First-principles data

## As4 Bi1 Ga4 In4 Sb3 [R3m]
LDA+SOC results
remark: doubtful: it includes the strain energy of another functional's geometry
mixing enthalpy with respect to R3m InGaAsBi and R3m InGaAsSb: 2.750 meV/atom

## Cd1 Se4 Zn3 [P4̄3m]
r2SCAN results
formation energy per atom: -0.81 eV atom⁻¹

## Au3 Cu1 Sn4 [C2/m]
PBEsol results
volume per atom: 21.5 Å³ per atom

## Ge3 Ta5 [Fmmm], neutral Ta vacancy defect (Vac_Ta) (4-fold site), in the tantalum-rich limit, using a cell of 32 atoms
PET-OMAD-S (machine-learned potential) results
formation energy E_f: 1.65 eV

## Fe1 Si1 [P6₃/mmc]
PBE results
volume per atom: 11.5 Å³ per atom

## fcc Ni, (001) face, 8.8 Å thick
PBE results
mean nearest-neighbor separation: 2.451 angstrom
slab thickness between the outermost nuclei: 6.935 angstrom
shortest interatomic distance: 2.441 angstrom

## Te1 Zn1 [F4̄3m], (110) face, 17.5 Å thick
MACE-MPA-0+D3(BJ) (machine-learned potential) results
specific surface energy: 0.41 J/m2
experiment: surface energy = 0.56 J/m² ((110) face, fracture energy, fracture experiments)

## Ge1 Si2 Sn5 [I4̄2m]
PET-OMat-S (machine-learned potential) results
formation energy per atom: 0.11 eV atom⁻¹

## A-type Y₂O₃, (0001) face, 5.8 Å thick
HSEsol results
calculated energy band gap: 5.33 eV
experiment: bulk Y2O3 (cubic, Ia-3): band gap = 5.6 eV

## Be3 Ni1 [I4/mmm]
PBEsol results
volume per atom: 8.4 Å³ per atom

## Rh3Te2 [Cmcm]
PBEsol results
unit cell dimension b: 12.36 angstrom
unit-cell parameter c: 7.713 angstrom
experiment: a = 3.697, b = 12.446, c = 7.694 Å (diffraction, on the paper's own axes)

## cubic antiperovskite Ba₃NBi, C on the N site (C_N), 14.3% C substitution
PBEsol results
total magnetic moment per cell: 1.006 Bohr magnetons

## S2 Se2 Ti1 V1 [P3m1], Cl on the S site (Cl_S) (next to 3 Ti), 25% Cl substitution
LDA results
density of electronic states g(E) within roughly 0.4 eV on either side of the Fermi level: 0.645 states/eV per atom
degree of spin polarisation around EF: -3.22 %
total magnetic moment per cell: 1.206 Bohr magnetons
largest local spin magnetic moment μ_spin: 0.467 Bohr magnetons

## fcc Pt, (111) face, 16.0 Å thick
MEAM (force field) results
specific surface energy: 1.71 J/m2
experiment: Pt (Fm-3m): mean surface energy = 2.28 J/m² (polycrystal)

## K5Cl3Br2 [R-3m], (11-20) surface, 9.0 Å film
PBE+D3 results
remark: doubtful: it includes the strain energy of another functional's geometry
specific surface energy: 0.35 J/m2

## 1T-TiSSe [P3m1], sheet, 2 layers
r2SCAN results
density of electronic states g(E) within roughly 0.2 eV on either side of the Fermi level: 0.166 states/eV per atom

## Cu2 Ge2 La1 [I4/mmm], (100) face, 4.2 Å thick
PBEsol results
mean nearest-neighbor separation: 2.529 angstrom
slab thickness between the outermost nuclei: 2.343 angstrom
shortest interatomic distance: 2.406 angstrom

## 4H-ZnS [P63mc], Ga substituting for Zn (site 1 of 2), 1 in 16
PBEsol results
a-axis length: 3.805 angstrom
unit-cell parameter c: 12.46 angstrom
average of the 4 shortest interatomic distances from the doping site: 2.421 angstrom
ΔV/V (per-atom volumes): 1.459 %

## Al2 In2 N1 Sb3 [Cmm2]
MS2 results
remark: doubtful: it includes the strain energy of another functional's geometry
mixing enthalpy with respect to P4̄3m In₄Sb₃N and P4̄3m Al₄Sb₃N: -19.80 meV/atom

## Al1 Ga1 N2 [R3m], (112̄0) face, 4.7 Å thick
LDA results
calculated energy band gap: 1.30 eV

## Ca1 Sb2 Zn2 [P3̄m1]
LDA results
remark: doubtful
density of electronic states g(E) within roughly 0.2 eV on either side of the Fermi level: 0.032 states/eV per atom

## As1 In2 P1 [R3̄m], (112̄0) face, 3.9 Å thick
PBEsol results
density of electronic states g(E) within roughly 0.2 eV on either side of the Fermi level: 0.307 states/eV per atom

## ThCr2Si2-type BaRh₂As₂ [I4/mmm], neutral N in an interstitial position (Nᵢ), cell size N_atoms = 25
r2SCAN results
density of electronic states g(E) within roughly 0.4 eV on either side of the Fermi level: 0.488 states/eV per atom

## B1 MgSe, (110) face, 9.7 Å thick
PBEsol results
ionization potential (IP): 4.91 eV